Calculated properties

| formula | space group | system | method | remark | result | experimental value |
|---|---|---|---|---|---|---|
| ZrPtSi | F-43m, cubic | - | LDA | - | shear modulus (Hill average) 68.91 GPa; Young's modulus (Hill average) 182.8 GPa; elastic constant C11 248.8 GPa; elastic constant C12 138.9 GPa; elastic constant C44 80.18 GPa | - |
| ZnTe | F-43m | - | LAK | - | volume 30.0 Å³ per atom | volume = 28.08 Å³/atom (diffraction) |
| ZnSiN2 (zinc silicon nitride) | R-3m, rhombohedral | - | HSE06@PBE | - | calculated band gap 3.65 eV | - |
| cubic barium dichloride | Fm-3m, cubic | - | HSE06 | - | calculated band gap 6.83 eV | - |
| B2 muriate of potash | Pm-3m, cubic | - | PET-OMAD-S (machine-learned potential) | - | volume 26.1 Å³ per atom | KCl (Fm-3m): volume = 31.08 Å³/atom (298 K, diffraction) |
| TaNb2N3 | P-62m, hexagonal | - | PBEsol | - | volume 10.7 Å³ per atom | - |
| AgMo3 | P4/mmm, tetragonal | - | PBEsol | - | lowest optical phonon at the zone centre (negative if imaginary) 146.7 cm⁻¹ | - |
| CdTe (cadmium(II) telluride) | - | (001)-plane biaxial strain: +1% | LDA | - | volume 32.8 Å³ per atom | unstrained CdTe (F-43m): volume = 34.01 Å³/atom (diffraction) |
| InP (indium monophosphide) | - | uniaxial strain ε = +2% along [111] | PET-OMat-S+D3(BJ) (machine-learned potential) | - | energy relative to the unstrained cell 3.124 meV/atom; uniaxial stress, positive in tension 2.029 GPa | - |
| CsCl-type ruthenium monosilicide | - | - | PET-OMAD-S (machine-learned potential) | without LO-TO splitting | top optical phonon 241 cm⁻¹ | - |
| Ni3In2S2 | R-3m | - | PBEsol | - | energy of formation -0.48 eV per atom | - |
| KLaS2 | R-3m | at 4.5 GPa | TPSS | - | mean electron mass 0.57 electron masses | - |